* tetragonal PbTiO3 (P4mm), -1% biaxial strain in the (001) plane: PBE (remark: doubtful) mh* (harmonic average over directions) 0.464 m₀
* CrNbS₄ (P-6m2, no. 187): rVV10 (remark: doubtful) density 4.108 g cm⁻³, average nearest-neighbor distance ⟨dNN⟩ 2.417 Å, a-axis lattice constant 3.241 Å, unit-cell parameter c 12.14 Å, mean S-site bond distance (CN = 3) 2.417 Å
* BaPbZr₂O₆ (Pmm2, no. 25): GW (G0W0 from PBE) calculated lowest direct bandgap 4.616 eV
* W₂CSi (R-3m, no. 166): r²SCAN heat of formation 0.14 eV per atom
* CdZnS₂ (P3m1, no. 156), +3% strain along [11-20], no Poisson relaxation: PBEsol effective mass of electrons 0.13 m₀
* MgZn2Te3 (P3m1): PBEsol static dielectric constant ε0 10.4
* Ru₃Rh (P-6m2, no. 187), biaxially strained by -1% in the (0001) plane: PBE calculated E_gap 0.00 eV
* wurtzite AlN, +0.8% axial strain in the [0001] direction: LDA effective mass of electrons 0.31 m₀
* BaTiO3 (Amm2): PBE lowest optical-branch frequency at the BZ center (negative for an imaginary mode) -49.60 cm⁻¹, orientationally averaged electronic relative permittivity εr,∞ 5.559, directionally averaged long-wavelength refractive index 2.358 [experimental value: refractive index 2.395 (orthorhombic, at 589 nm, least principal value); BaTiO3 (P4mm): electronic permittivity 5.76 (square of refractive index)]
* PdZnPb₂O₆ (R3, no. 146), in the unit cell of CuZnPb₂O₆: PW91 calculated lowest direct bandgap 0.426 eV
* Bi2RuFeO6 (R3): PBE electronic DOS in a window of about ±0.2 eV centered on the Fermi energy 0.614 states/eV per atom, electron spin polarization in an energy window around EF 36.52 %, largest local magnetic moment (spin contribution) 3.437 Bohr magnetons
* W₂MoGe₃Si₃ (I4mm, no. 107): WC electronic DOS in a window of about ±0.2 eV centered on the Fermi energy 0.170 states/eV per atom
* BaZnSbF (P4/nmm): PBE bulk modulus K 41 GPa
* RuV₂WO₁₀ (Pmn2₁, no. 31), biaxially strained by +2% in the (001) plane: PBE (remark: doubtful: the average over energy may be far from the value at the Fermi level itself, and can even change the other way) electronic DOS in a window of about ±0.4 eV centered on the Fermi energy 0.286 states/eV per atom
* SnSSe (P-6m2, no. 187), in the unit cell of WSSe: LDA+SOC electronic DOS in a window of about ±0.2 eV centered on the Fermi energy 0.472 states/eV per atom
* WMo (Ama2, no. 40): PBEsol cell volume per atom 15.8 Å³/atom
* HfWO4 (Pc), +2.25% shear strain between [001] and [010]: r²SCAN calculated E_gap 0.00 eV
* WMoS₂Se₂ (P-3m1, no. 164), +0.5% axial strain in the [1-100] direction: PBEsol (remark: doubtful) effective mass of electrons 0.68 m₀
* KMgSb (P4/nmm, no. 129): PBEsol lowest optical-branch frequency at the BZ center (negative for an imaginary mode) 75.30 cm⁻¹
* Ti₄TaC₅ (I4/mmm, no. 139): LDA electronic DOS in a window of about ±0.2 eV centered on the Fermi energy 0.222 states/eV per atom
* YTaO4 (P21/c): PBEsol effective mass of electrons 1.37 m₀
* V2O5 (I4/mmm), at 8 GPa: SevenNet-0 (machine-learned potential) cell volume per atom 15.0 Å³/atom [experimental value: V2O5 (Pmmn) at ambient pressure: volume 12.65 Å³/atom (diffraction)]
* CrN (I4/mmm), -0.8% uniaxial strain along [110]: SevenNet-l3i5 (machine-learned potential) total energy per atom referenced to zero strain 0.044 meV atom⁻¹, longitudinal stress in uniaxial tension (+) or compression (−) -0.234 GPa
* In₅Sb₄Bi (R3m, no. 160), in the unit cell of Ga₅Sb₄Bi: PBE0 calculated lowest direct bandgap 1.186 eV
* K₆O₂BrI (P4/mmm, no. 123): PBE lowest optical-branch frequency at the BZ center (negative for an imaginary mode) 40.83 cm⁻¹
* VNbO₄ (I-4m2, no. 119): PBE magnetization M 0.31 μB per atom
* 2H-CuInO₂ (P6₃/mmc, no. 194): PBE cell volume per atom 14.1 Å³/atom [experimental value: CuInO2 (R-3m): volume 13.60 Å³/atom (diffraction)]
* Si3GeO8 (C2): GW (G0W0 from PBE) calculated E_gap 8.08 eV
* GaB₃P₄ (P-43m, no. 215): PBE+D3(BJ) lowest optical-branch frequency at the BZ center (negative for an imaginary mode) 173.4 cm⁻¹
* tetragonal GeO₂, pressurized to 6 GPa: PET-MAD-S 1.6 (machine-learned potential) cell volume per atom 9.1 Å³/atom [experimental value: GeO2 (P42/mnm) at ambient pressure: volume 9.20 Å³/atom (diffraction)]
* SnSi₂O₆ (C222, no. 21), biaxially strained by -1.6% in the (001) plane: PBEsol total energy per atom referenced to zero strain 2.516 meV atom⁻¹, average in-plane stress (σxx + σyy)/2 (tensile > 0) -1.416 GPa
* monoclinic Li₂ZrO₃: MACE-MPA-0 (machine-learned potential) cell volume per atom 10.5 Å³/atom